Calculated properties

BiNiF6 (bismuth nickel fluoride) [R-3, no. 148], point defect Mn(Ni), 1 in every 4 substituted by DFT-PBEsol (remark: doubtful) -> net spin magnetisation per cell 7.017 μB
ZrTa2N [P4/nmm] by DFT-PBEsol -> cell volume per atom 15.1 Å3/atom
Ta2Mo3 intermetallic [I4/mmm, no. 139], substitutional vanadium impurity at the Mo site (14-fold site), 1 in every 15 substituted by AM05 (remark: doubtful: it includes the strain energy of another functional's geometry) -> substitutional energy 0.21 eV
SrCuCo2F8 [Cmmm], (010) surface, 7.2 Å film by DFT-r2SCAN (remark: doubtful) -> surface energy 0.38 J m⁻²
AgPd2AuO4 (silver palladium gold oxide) [P2/m, no. 10] by DFT-r2SCAN -> a 6.329 Å, lattice constant b 3.031 Å, c-axis lattice parameter 6.332 Å
Ba2LaRuO6 [R-3], Sn substituting for Ru, 1 in 4 by DFT-r2SCAN (remark: not the ground state) -> a 6.110 Å, c-axis lattice parameter 14.74 Å, avg. dopant–NN distance (6 neighbors) 2.069 Å, ΔV/V (per-atom volumes) 1.229 %
SnO2 [Pnma], (001) surface, 11.3 Å film by MACE-MPA-0 (machine-learned potential) -> surface energy 0.65 J m⁻²
MnFe3Co intermetallic, (010) thin film, around 8 Å in thickness, indices relative to the ordered structure's axes, outermost Mn exchanged for Ni by DFT-r2SCAN -> magnetic moment per atom 2.45 Bohr magnetons per atom
In2Li2S6Si [Cc, no. 9], point defect In(Li)^0 (site 2 of 2), 44-atom supercell by DFT-r2SCAN -> calculated HOMO-LUMO energy gap ΔEHL 1.093 eV
BaAs3 (barium arsenide) [P2_1/c, no. 14], (100) surface, t_film = 12.9 Å by r²SCAN+D3(BJ)-ATM -> surface energy 0.49 J m⁻²
hexagonal InNi3 by DFT-HSE06 -> magnetic moment per atom 0.40 Bohr magnetons per atom
CoMoAs2 (cobalt molybdenum arsenide) [P6_3/mmc, no. 194] by DFT-r2SCAN -> heat of formation -0.27 eV/atom
C2LiO6Sc [R-3, no. 148], point defect C(i)^0, 30-atom supercell by r²SCAN+D3(BJ) -> calculated largest gap near EF 2.077 eV, calculated HOMO-LUMO energy gap ΔEHL 2.077 eV
SrNbO3 (strontium niobium oxide) [R-3c, no. 167], (11-20) surface, t_film = 11.4 Å by BEEF-vdW -> work function 3.07 eV
Hf2FeIr2CuGa2 [P-4m2], Zr substituting for Hf, 12.5% Zr by DFT-r2SCAN -> electronic DOS in a window of about ±0.4 eV centered on the Fermi energy 0.470 states/eV per atom, spin polarization around the Fermi energy 12.55 %, net spin magnetisation per cell 3.681 μB, largest single-site spin moment (m_max) 1.507 μB
D019 Ti3Sn [P63/mmc], Ta substituting for Sn, 1 in 6 by r²SCAN+SOC -> electronic DOS in a window of about ±0.4 eV centered on the Fermi energy 1.088 states/eV per atom
Cu3BiSe4 (copper bismuth selenide) [Pmn2_1, no. 31], (010) surface, t_film = 13.7 Å by DFT-r2SCAN -> electronic DOS in a window of about ±0.2 eV centered on the Fermi energy 0.737 states/eV per atom
FeCoNi3 [Cmcm] by DFT (LDA) -> electronic DOS in a window of about ±0.2 eV centered on the Fermi energy 0.986 states/eV per atom, spin polarization around the Fermi energy -67.14 %, largest single-site spin moment (m_max) 2.677 μB
Y5AuCu4 [P4/mmm], (101) surface, 10.2 Å film by HSEsol -> work function 3.46 eV
Co2PdCuO (cobalt palladium copper oxide) [P4/mmm, no. 123] by PBEsol+DMFT -> maximum dynamically screened moment of a d shell in the paramagnetic state 1.356 μB, instantaneous d-shell moment (maximum over sites) 1.689 μB
Hf3ZrC4 (hafnium zirconium carbide) [P4/mmm, no. 123], (110) surface, t_film = 9.2 Å by DFT-HSE06 (remark: doubtful: it includes the strain energy of another functional's geometry) -> surface energy 1.85 J m⁻²
Pt2Si3 [P63/mmc] by DFT-r2SCAN -> a 3.908 Å, c-axis lattice parameter 12.02 Å; vs measured: Pt2Si3 (P63/mmc): a = 3.841, c = 11.924 Å (film, X-ray diffraction)
Cs2GeSe4SnSr [Cm, no. 8] by PBEsol+D3(BJ) (remark: doubtful: it includes the strain energy of another functional's geometry) -> heat of formation -1.19 eV/atom
Ni4AgIn [F-43m], Au substituting for Ni, 1 in 16 by optB88-vdW (remark: not the ground state; doubtful) -> electronic DOS in a window of about ±0.4 eV centered on the Fermi energy 1.021 states/eV per atom